Benchmark for Cs2Au2SnS4 (Fddd)

Volume: calculated: r²SCAN+rVV10 29.56 Å³/atom; r2SCAN 31.24 Å³/atom; HSEsol 30.06 Å³/atom; PBE 33.29 Å³/atom | lab: 29.98 Å³/atom (diffraction)